orthorhombic RhCo2Ni2C2 in Pbam | PBE | largest on-site spin moment: 0.180 μ_B
Cd3Zn3P4 in P-42m | PBE | cell volume per atom: 21.5 Å^3/atom
tetragonal ordered Hf0.5Zr0.5O2 in P-4m2, under biaxial strain of -1.5% in the (001) plane | PBE | strain energy: 9.031 meV atom⁻¹ | mean in-plane stress (negative in compression): -8.847 GPa
orthorhombic CaCl2 in Pnnm | PET-OMAD-S (machine-learned potential) | bulk modulus B: 35 GPa
GaAl2 in P-3m1 | PET-OMAD-S (machine-learned potential) (remark: without LO-TO splitting) | ω_max(Γ): 277 1/cm
monoclinic ordered Sn0.5Ge1.5SiN4 in Pm | PET-OMAD-S (machine-learned potential) (remark: without LO-TO splitting) | ω_max(Γ): 1010 1/cm
orthorhombic WZrTi2Si8 in Amm2 | PET-MAD-S 1.6 (machine-learned potential) | cell volume per atom: 14.6 Å^3/atom
orthorhombic LaAlO3 in Imma, under biaxial strain of +1.2% in the (001) plane | PBEsol | cell volume per atom: 11.0 Å^3/atom [measured: unstrained LaAlO3 (Pm-3m): volume 11.08 Å³/atom (diffraction)]
Eu2STe in P4/mmm | PBE | mean Fermi velocity ⟨v_F⟩: 1.306 10⁵ m/s | Voigt–Reuss–Hill shear modulus: 28.75 GPa | Hill-averaged Young's modulus: 69.61 GPa | C11: 76.75 GPa | C12: 35.54 GPa | C13: 7.83 GPa
ZrOHCl in Pmm2, -1.6% biaxial strain in the (001) plane | PBE | density of electronic states g(E) within roughly 0.2 eV on either side of the Fermi level: 0.620 states/eV per atom | mean Fermi velocity ⟨v_F⟩: 2.153 10⁵ m/s | strain energy: 4.607 meV atom⁻¹ | mean in-plane stress (negative in compression): -2.996 GPa
rhombohedral Co3NiSi4 in R3, under uniaxial strain of +2.4% in the [0001] direction, other dimensions fixed | AM05 | theoretical energy gap: 0.00 eV
LaFeO3 in P-3m1 | PBEsol | cell volume per atom: 12.8 Å^3/atom [measured: LaFeO3 (Pnma): volume 12.11 Å³/atom (diffraction)]
rhombohedral ordered InP0.8As0.2 in R3m, under biaxial strain of +1.5% in the (0001) plane | PBE+D3 | cell volume per atom: 27.3 Å^3/atom
hexagonal Ag2Hg in P6/mmm | PBE+D3(BJ) | C33: 178.1 GPa | C44: 4.35 GPa | ν (Hill average): 0.420
rock-salt ZrN, P = 7.5 GPa | PBEsol | density of electronic states g(E) within roughly 0.2 eV on either side of the Fermi level: 0.319 states/eV per atom | mean Fermi velocity ⟨v_F⟩: 10.54 10⁵ m/s | free-carrier plasma energy averaged over all directions: 9.098 eV | direction-averaged ρλ: 6.466 10⁻¹⁶ Ω m² [measured: ZrN (Fm-3m): plasma energy 8.07 eV (at room temperature, by spectroscopic ellipsometry, on an epitaxial film)]
monoclinic ordered W0.25Mo0.75STe in Pm, (001) biaxial strain, ε_∥ = +1.5%, ε_⊥ = 0 | PBE+D3(BJ) | density of electronic states g(E) within roughly 0.4 eV on either side of the Fermi level: 0.364 states/eV per atom | strain energy: 6.073 meV atom⁻¹ | mean in-plane stress (negative in compression): 3.165 GPa
monoclinic Cu4Al3 in C2/m, (001) biaxial strain, ε_∥ = +2%, ε_⊥ = 0 | PET-OMat-S (machine-learned potential) | strain energy: 8.078 meV atom⁻¹ | mean in-plane stress (negative in compression): 4.749 GPa
orthorhombic ordered Al0.5Ga0.5P0.5As0.5 in Pmc21, applied [001]–[010] shear of +2.4% | HSE06@PBE | theoretical lowest direct band-gap energy E_dir: 2.011 eV
SnSSe in P3m1, on the lattice of GeSSe | LDA | theoretical lowest direct band-gap energy E_dir: 1.325 eV
VMoS3Se, 2D slab, cell parameters taken from WMoS3Se | PBEsol (remark: doubtful) | workfunction: 5.89 eV
cubic TiO2 in Fd-3m | PBEsol | unit-cell parameter a: 8.344 Å | mass per unit volume: 1.826 g cm⁻³ | ⟨d_NN⟩: 1.807 Å [measured: TiO2 (α): density 4.14 g/cm³]
W2Mo2S7Se in P3m1, -1.5% biaxial strain in the (0001) plane, other dimensions held | HSE06@PBE | theoretical lowest direct band-gap energy E_dir: 2.295 eV
orthorhombic ordered Hf0.5Ti0.5O2 in Pmc21 | PBE+U | orientationally averaged effective hole mass (harmonic average): 3.247 m₀
trigonal ordered WS1.5Te0.5 in P3m1 | PBE+D3(BJ) | cell volume per atom: 18.9 Å^3/atom
trigonal TiAsCl in P3m1, under biaxial strain of -0.5% in the (0001) plane | PBE+D3(BJ) | lowest Γ-point phonon frequency excluding acoustic modes (imaginary reported as negative): 141.4 1/cm
tetragonal LaRh2As2 in P4/nmm, under biaxial strain of +0.75% in the (001) plane | vdW-DF | theoretical energy gap: 0.00 eV [measured: unstrained LaRh2As2 (tetragonal CaBe2Ge2-type, P4/nmm): band gap 0 eV (metallic, no gap)]
tetragonal NiCuAl2 in P4/mmm | PBEsol | C13: 133.4 GPa | C33: 182.8 GPa | C44: 118.0 GPa | ν (Hill average): 0.304 | longitudinal sound speed in the polycrystalline material: 6.402 km s⁻¹ | transverse wave speed c_T in a polycrystalline solid: 3.399 km s⁻¹
tetragonal HfNbO4 in P-4m2, -0.75% axial strain in the [100] direction | PET-OMat-S (machine-learned potential) | cell volume per atom: 11.1 Å^3/atom
tetragonal AgInCr2O8 in I-4 | PBE (remark: doubtful) | cell volume per atom: 11.9 Å^3/atom
AlTaO4 in P-4m2 | HSE06 | theoretical lowest direct band-gap energy E_dir: 4.461 eV
cubic RbCl in Pm-3m, under biaxial strain of -1% in the (110) plane | PBEsol | static k value: 7.4 [measured: unstrained RbCl (Fm-3m): static permittivity 4.91]
BN in P-6m2, +2% biaxial strain in the (0001) plane | HSE06 | theoretical lowest direct band-gap energy E_dir: 5.651 eV [measured: BN (hexagonal (layered), P63/mmc): smallest direct gap 6.42 eV (film, 300 K, photocurrent excitation spectroscopy)]